RbBa₂TlI₆ (No. 146) by PBEsol+D3 (remark: doubtful) → hole effective mass mh* harmonically averaged over directions 2.728 m₀
Be2Si2PSb3 (C2) by r2SCAN-L → electron effective mass m* 0.37 m₀
GeF₄ (No. 217), under 4 GPa by PBEsol+D3 → cell volume per atom 13 A^3/atom [experimental value: GeF4 (I-43m) at ambient pressure: volume = 16.50 Å³/atom (diffraction)]
2H-WSe₂ by rev-vdW-DF2 → cell volume per atom 21 A^3/atom [experimental value: volume = 20.26 Å³/atom (diffraction)]